Ge2SnPbC2 [Imm2, #44], m/n superlattice, m = 1, n = 1
functional: AM05
remark: doubtful: the cells may differ in a second way, such as a distortion that only some of them made, so their differences needn't come from the stated change
DOS within ~0.4 eV of E_F: 0.270 states/eV per atom

NbRuCoAl [F-43m]
functional: r2SCAN meta-GGA
formation energy from the elements: -0.54 eV per atom

Ni5CuIn2 [R-3m]
functional: HSE06 hybrid DFT
DOS within ~0.4 eV of E_F: 0.427 states/eV per atom

La2Au2AlInGa4 [Pmm2], 2 + 2 superlattice
functional: DFT (PBEsol)
average volume per atom: 20.8 Å3/atom

PtAlIn [P4/nmm, #129], m/n superlattice, m = 1, n = 1
functional: WC
calculated band gap: 0.00 eV

LiCuAl2Se2S2 [C2], 1 + 1 superlattice
functional: HSE06 hybrid DFT
effective mass of electrons: 0.30 m_0

ordered Mg2Zn0.5Hg0.5As2 [P3m1, #156], m/n superlattice, m = 1, n = 1
functional: HSEsol
optical transition energy (median): 3.733 eV

Mg5Cd5Y2 [Pmmm], 1 + 1 superlattice
functional: r2SCAN meta-GGA
DOS within ~0.4 eV of E_F: 0.477 states/eV per atom

chalcopyrite CuBSe2
functional: rSCAN
formation energy from the elements: -0.18 eV per atom

L10 CoPt [P4/mmm]
functional: mBEEF
formation energy from the elements: -0.22 eV per atom

dicobalt carbide [Pnnm, #58]
functional: DFT (PBEsol)
average volume per atom: 8.8 Å3/atom
lab value: volume 9.38 Å³/atom (diffraction)

VAu2 [C2/m, #12]
functional: MS-B86bl
calculated band gap: 0.00 eV

MnNi2Pd2Cu3 [P4mm, #99], m/n superlattice, m = 1, n = 1
functional: DFT (PBEsol)
magnetic moment per atom: 0.48 μB per atom

GdLuO3 [P-3m1], 2 + 2 superlattice
functional: r2SCANh
magnetic moment per atom: 1.40 μB per atom

ordered In2Te0.5S0.5 [Cm, #8], m/n superlattice, m = 1, n = 1
functional: MS-PBEl
DOS within ~0.4 eV of E_F: 0.299 states/eV per atom

wurtzite cadmium(II) sulfide
functional: HSE06 hybrid DFT
average volume per atom: 25.5 Å3/atom
lab value: volume 25.12 Å³/atom (diffraction)